Simulation summary

TaSbO₅ in No. 6 by r2SCAN → mean electron effective mass 0.47 electron masses
CuGaPCl in R3m, +1.5% uniaxial strain along [0001] by PBE → energy relative to the unstrained cell 1.120 meV/atom, uniaxial stress, positive in tension 1.241 GPa
wurtzite indium nitride, +0.75% shear strain between [11-20] and [0001] by r2SCAN+D3(BJ) → energy relative to the unstrained cell 0.138 meV/atom, shear stress 0.379 GPa
AlB₅P₆ in No. 187 by PBE+D4 (remark: doubtful: it includes the strain energy of another functional's geometry) → formation energy 0.3 eV per atom
In2Si2O7 in C2/m, +2.25% biaxial strain in the (100) plane by PBE+D3(BJ) → calculated smallest direct gap 2.365 eV
NbOS in No. 65 by PBE → longest distance from O to its first shell of neighbours 2.112 Å
MoVS4 in P-6m2, at 0.5 GPa by vdW-DF-cx → net magnetic moment 0.1 μB per atom
AlFeBi₂O₆ in No. 146, +1% biaxial strain in the (0001) plane by PBEsol (remark: not the ground state) → volume 12 Å³ per atom
In₅P₃As₂ in No. 160 by PBEsol → formation energy -0.2 eV per atom
Al₂Au₂Th in No. 129 by PBEsol → calculated band gap 0.0 eV
V₂O₅ (vanadium pentoxide) in No. 55, at 10 GPa by PW91 → volume 11 Å³ per atom [experimental value: V2O5 (Pmmn) at ambient pressure: volume = 12.65 Å³/atom (diffraction)]
zinc-blende cadmium selenide by PBEsol+D3(BJ) → bulk modulus 59 GPa [experimental value: CdSe (wurtzite, P63mc): bulk modulus = 53 GPa]